DFT results

[DFT (LDA)] wurtzite CuCl (P63mc), (11-20) surface, 5.7 Å film: ionisation energy = 5.87 eV
[MACE-MPA-0 (machine-learned potential)] SiSn (P3m1), Bi substituting for Sn (next to 4 Sn), 1 in 12: substitution energy = 0.48 eV
[DFT (r2SCAN)] MgO, film with its surfaces parallel to the (001) planes, thickness ≈ 8 Å, Zn substituted for the outermost Mg: EA = 3.07 eV
[PET-OMAD-S (machine-learned potential)] Al3B2P5 (Imm2, No. 44): atomic volume = 16.4 A^3/atom
[vdW-DF] Mn8Ru4Si3Ge (P-43m) (remark: doubtful): N(E) within ~0.4 eV of E_F = 0.478 states/eV per atom, highest spin moment of any atom = 2.542 Bohr magnetons
[DFT-PBE] MgGeN2 (P3m1), (11-20) surface, 8.1 Å film: mean nearest-neighbour distance = 1.872 Å, separation of the film's two opposite outermost atomic planes = 6.927 Å, min. internuclear distance = 1.741 Å
[DFT-PBE] hcp Cs: atomic volume = 117.4 A^3/atom; vs lab value: Cs (Im-3m): volume = 111.66 Å³/atom (78 K, diffraction)
[HSE06@PBE] NbLiS3(11-20) surface (R3c, No. 161), 9.5 Å thick film: EA = 4.65 eV